Simulation summary

Q: What does HSE06 give for SrCaMgPBi (space group Cmc21, no. 36)?
A: The calculated band gap is 1.3 eV.

Q: What does HISS give for CdSe (space group P3121, no. 152) (remark: doubtful)?
A: The calculated band gap is 1.3 eV.
As measured, CdSe (hexagonal, P63mc) has a band gap of 1.7 eV.

Q: What does r²SCAN+rVV10 give for YCoGe (space group P4/nmm)?
A: The calculated band gap is 0.0 eV.
In the lab, YCoGe (Pnma) shows a band gap of 0 eV (a metal, no gap).

Q: What does LC-ωPBE give for GeSi7 (space group Cm, no. 8) (biaxially strained by -0.8% in the (001) plane)?
A: The calculated band gap is 5.2 eV.

Task: estimate the HISS result for PbGe6Si (space group P3m1).
Answer: calculated band gap 0.0 eV

Q: What does LC-ωPBE give for spinel ZnGa2O4 (uniaxial [111] strain of -0.5%)?
A: The calculated band gap is 9.9 eV.

Task: estimate the HSE06 result for NbAs2 (space group C2/m, no. 12) (+1.5% (001) biaxial strain, out-of-plane dimension fixed).
Answer: calculated band gap 0.0 eV
Experiment gives unstrained NbAs2 (C2/m) a band gap of 0 eV (a metal, no gap).

Task: estimate the PBEsol result for Ti2CuAl (space group P4/mmm).
Answer: calculated band gap 0.0 eV

Task: estimate the HSE06 result for Mg2SSe (space group I-42d, no. 122) (-3% (001) biaxial strain, out-of-plane dimension fixed).
Answer: calculated band gap 4.3 eV

Task: estimate the r²SCAN+rVV10 result for SrIn4 (space group I4/mmm, no. 139).
Answer: calculated band gap 0.0 eV

Task: estimate the HSE06 result for Zr3Mo (space group Immm, no. 71).
Answer: calculated band gap 0.0 eV

Task: estimate the HSE06 result for Ca3Bi2Se6 (space group R-3m).
Answer: calculated band gap 1.5 eV

Task: estimate the PBEsol result for InGaBP3 (space group P63mc, no. 186) (-3% (0001) biaxial strain, out-of-plane dimension fixed).
Answer: calculated band gap 0.0 eV

Q: What does r2SCAN give for LiInSSe (space group I212121) (+3% uniaxial strain along [100], other dimensions held)?
A: The calculated band gap is 2.3 eV.

Task: estimate the LDA result for BaAg3In (space group I4mm, no. 107).
Answer: calculated band gap 0.0 eV

Q: What does RS-DDH give for PbZrO3 (space group P21/m)?
A: The calculated band gap is 4.1 eV.

Task: estimate the HSE12 result for ScPd2Ga (space group P4/mmm, no. 123).
Answer: calculated band gap 0.0 eV

Task: estimate the HISS result for V4MoAl (space group P4/mmm, no. 123) (at p = 6 GPa).
Answer: calculated band gap 0.0 eV

Task: estimate the mTASK result for ZrTi2S2Se4 (space group P3m1, no. 156).
Answer: calculated band gap 0.3 eV

Task: estimate the SCAN result for HfNiBi (space group F-43m, no. 216) (biaxially strained by +1.5% in the (110) plane).
Answer: calculated band gap 0.0 eV

Task: estimate the HSE06 result for α-MoO3 (space group Pnma) (on the lattice of TeO3).
Answer: calculated band gap 1.7 eV
Experiment gives unstrained MoO3 (Pnma) a band gap of 2.8 eV (powder, diffuse reflectance).

Q: What does HSE03 give for PdNi2AgSn2 (space group Cmmm, no. 65)?
A: The calculated band gap is 0.0 eV.

Q: What does HSE06 give for B6P2AsSb3 (space group P3m1, no. 156)?
A: The calculated band gap is 0.7 eV.

Q: What does HSEsol give for ZrGa7 (space group Fm-3m)?
A: The calculated band gap is 0.0 eV.